First-principles data

Q: What does WC give for Pb3ZnSe4 [#156]?
A: The volume per atom is 33 Å^3/atom.

Task: estimate the PET-OMat-S (machine-learned potential) result for NaCu2 [Fd-3m].
Answer: polycrystalline longitudinal sound velocity 4.268 km s⁻¹, isotropic aggregate VS 2.310 km s⁻¹ and Debye characteristic temperature from elastic data 306.6 K

Task: estimate the HSE06@PBE result for InGaAlSb3 [#44].
Answer: computed band-gap energy 0.9 eV

Q: What does PET-OMat-S (machine-learned potential) give for Mn2HgSn [#47] (remark: not the ground state)?
A: The lowest zone-center optical phonon frequency (negative if imaginary) is 49.48 1/cm.

Task: estimate the GGA-PBEsol result for SnSiO4 [Cmmm] (+1.5% biaxial strain in the (001) plane).
Answer: unit cell dimension a 6.370 Å, length of lattice vector b 6.533 Å, cell length c 2.928 Å, calculated density 5.745 g cm⁻³, nearest-neighbor distance averaged over all atoms 1.852 Å and minimum first-shell distance around Si 1.790 Å

In the lab, unstrained GeO2 (rutile, P42/mnm) shows an optical gap of 5.35 eV (direct-allowed transition).
Q: What does GGA-PBEsol give for rutile GeO2 (biaxially strained by +0.75% in the (110) plane)?
A: The computed lowest direct bandgap is 0.943 eV.

Task: estimate the MACE-MPA-0 (machine-learned potential) result for ordered CdSe0.5Te0.5 [#160].
Answer: Debye characteristic temperature from elastic data 161.2 K

Measurements on ZnO (P63mc) find a highest zone-centre phonon of 552 cm⁻¹ (the silent B1 mode, at 10 K, by inelastic neutron scattering, on a single crystal).
Q: What does Tersoff (force field) give for wurtzite ZnO (+2% strain applied along the [1-100] axis) (remark: without LO-TO splitting)?
A: The maximum zone-center phonon frequency (no LO-TO splitting) is 692 1/cm.